Crystal  Symmetry  Theory  Bulk modulus B [GPa]  measured
Na₃NiO₃  P-1  r²SCAN  56  -
Ac₅Pt₂O₁₂  C2/m  r²SCAN  126  -
zinc orthotellurate  C2/c  r²SCAN  137  -
Fe₃InSi₂  P6/mmm  r²SCAN  137  -
Tb₄C₂N  C2/m  r²SCAN  96  -
Fe₅Pt₄  I4/mmm  r²SCAN  208  -
Th2C2As  C2/m  r²SCAN  114  -
MgAl₂Si₂O₈  P-1  r2SCAN+rVV10  107  -
hexagonal zinc telluride  P6₃mc  r²SCAN  49  ZnTe (F-43m): bulk modulus 51 GPa
LuIrSn  P-62m  r²SCAN  136  -
La₃AgO  Cmcm  r²SCAN  57  -
Ba2GaGe  Amm2  r²SCAN  28  -
Sc3SiN  Cmcm  r²SCAN  115  -
ordered Mg₀.₅Cd₀.₂₅Zn₀.₂₅O  Pmn2₁  r²SCAN  126  -
Ti₂CdC MAX phase  -  r²SCAN  124  -
Li₄TiS₄  I-42m  r²SCAN  27  -
Hf₂Ge  I4/mcm  r2SCAN+rVV10  144  -
Hf₅C₄N  Immm  r²SCAN  253  -
Sc5Bi4Te  I4/m  GGA-PBEsol  66  -
CoOs₃  Pm-3m  r²SCAN  386  -
Zr2AlN  P63/mmc  r²SCAN  151  -
ZrTiZn2  P4/mmm  r²SCAN  119  -
Sr4Pd5PtP6  Immm  r²SCAN  102  -
CuVO(SeO₃)₂  P2₁/c  r2SCAN+U  31  -